Computed values

formula, symmetry, system, theory, calculated E_gap [eV], measured
TlCu2InCl6, R-3, under 4 GPa, HSE06, 3.2, -
PdP2, C2/c, -0.8% uniaxial strain along [001], r2SCAN, 0.6, unstrained PdP2 (C2/c): band gap 0.65 eV
TiIr3, P63/mmc, -, r2SCAN+SOC, 0.0, -
K4SSe, P4/mmm, -, LAK, 2.6, -
MgZrN2, I41/amd, "-3% biaxial strain in the (001) plane, other dimensions held", HSE06, 1.6, -
SiO2, Cc, -, HSE06, 7.5, SiO2 (phase not stated): band gap 9.0 eV (indirect)
SrCaPt2Ga, Imm2, "under biaxial strain of -1.5% in the (010) plane, other dimensions fixed", HSEsol, 0.0, -
In2C3N6, C2/m, "+3% [100] uniaxial strain, lateral dimensions fixed", PBEsol, 0.8, -
ScTaO4, I4_1/a, -, HSE06, 5.5, -
NaLi2AcP2, P-3m1, -4.5% biaxial strain parallel to (0001), HSE06, 1.2, -
monoclinic wolframite ScNbO4, -, -, DD-RSH-CAM, 6.3, "band gap 4.8 eV (monoclinic wolframite-type, powder, UV-vis diffuse reflectance)"
MgZn2O3, I4/mmm, +1.5% biaxial strain parallel to (001), LDA, 1.5, "MgZn2O3 (alloy, P63mc): band gap 3.99 eV (film, optical transmission)"
Cr2InB2, Cmmm, [010] axis strained uniaxially by +1.5%, HSE06, 0.0, -
MoO3, P4/ncc, -, r2SCAN+rVV10, 1.0, "MoO3 (orthorhombic layered, Pnma): band gap 3.0 eV"
BeZn2O3, Imm2, -, PBE0, 4.3, -
BeZn3Te4, P-43m, +1.5% biaxial strain parallel to (111), PBEsol+D3(BJ), 1.6, -